wurtzite BAs by GFN1-xTB (tight binding) -> calculated band gap E_g 2.00 eV [experiment: BAs (zincblende, F-43m): band gap 1.83 eV (single crystal, UV-Vis transmission)]
BN (F-43m, no. 216), under 2 GPa by HSE06@PBE -> calculated band gap E_g 5.87 eV [experiment: BN (cubic, F-43m) at ambient pressure: band gap 6.36 eV]
2H-SiC (P63mc) by DFT (LDA) -> calculated band gap E_g 2.19 eV [experiment: band gap 3.2 eV (2H)]
TaNbSi (P3m1, no. 156) by DFT-PBE -> calculated band gap E_g 0.00 eV
GaAlN2 (P4/mmm, no. 123), uniaxial strain ε = +1.5% along [110] by PBE0@PBE -> calculated band gap E_g 3.03 eV
LiInSe2 (R-3m, no. 166) by GW (G0W0 from PBE) -> calculated band gap E_g 1.57 eV [experiment: LiInSe2 (Pna21): band gap 2.83 eV (298 K)]
B3 AlSb, under 2 GPa by PBE0 -> calculated band gap E_g 2.49 eV [experiment: AlSb (sphalerite, F-43m) at ambient pressure: band gap 1.58 eV (300 K, indirect)]
AlBP2 (P-4m2, no. 115), uniaxial strain ε = +2% along [100] by LDA (VWN) -> calculated band gap E_g 0.42 eV
zinc-blende InP (F-43m), at 1.5 GPa by HSE06@PBE -> calculated band gap E_g 1.47 eV [experiment: InP (sphalerite, F-43m) at ambient pressure: band gap 1.35 eV (at Γ)]
ScGaAlN3 (P3m1, no. 156) by PBE0 -> calculated band gap E_g 3.33 eV
CdCl2-type CdBr2, uniaxial strain ε = +4.5% along [11-20] by HSE06@PBE -> calculated band gap E_g 3.67 eV [experiment: unstrained CdBr2 (R-3m): band gap 4.5 eV]
hexagonal ZnS, under biaxial strain of +1.5% in the (0001) plane, other dimensions fixed by PBE0@PBE -> calculated band gap E_g 4.10 eV [experiment: unstrained ZnS (2H, P63mc): band gap 3.91 eV (2 K, gap at Gamma)]
BGa2AlN4 (P-42m, no. 111) by PBE+SOC -> calculated band gap E_g 2.99 eV
perovskite KZnF3 (Pm-3m, no. 221) by GW (G0W0 from PBEsol) -> calculated band gap E_g 7.58 eV
zinc-blende GaAs, under biaxial strain of -3% in the (001) plane, other dimensions fixed by r2SCAN+D3(BJ) -> calculated band gap E_g 1.49 eV [experiment: unstrained GaAs (F-43m): band gap 1.5 eV (0 K)]
ZrInN2 (P4/mmm) by DFT (r2SCAN) -> calculated band gap E_g 0.00 eV
Cu2O (Pn-3m, no. 224) by PBE0 -> calculated band gap E_g 2.72 eV [experiment: band gap 2.2 eV (0 K)]
SnSi3 (P-4m2, no. 115) by GW (G0W0 from PBE) -> calculated band gap E_g 0.65 eV
ZrPt2Si2 (I4/mmm, no. 139) by DFT (LDA) -> calculated band gap E_g 0.00 eV
TiRuAgCu (I-4m2, no. 119) by DFT-PBEsol -> calculated band gap E_g 0.00 eV
tetragonal rutile SnO2, uniaxial strain ε = -0.5% along [001] by AM05 -> calculated band gap E_g 0.35 eV [experiment: unstrained SnO2 (tetragonal, P42/mnm): band gap 3.54 eV (300 K)]
hexagonal Li3P (P63/mmc, no. 194), biaxially strained by +2% in the (11-20) plane by HSEsol -> calculated band gap E_g 1.22 eV
KYS2 (R-3m, no. 166) by DFT (r2SCAN) -> calculated band gap E_g 2.70 eV [experiment: KYS2 (R-3m): band gap 4.01 eV (doped, band edge in photoluminescence excitation)]
B2 LuAu (Pm-3m, no. 221) by DFT (r2SCAN) -> calculated band gap E_g 0.00 eV [experiment: band gap 0 eV (CsCl type, a metal, no gap)]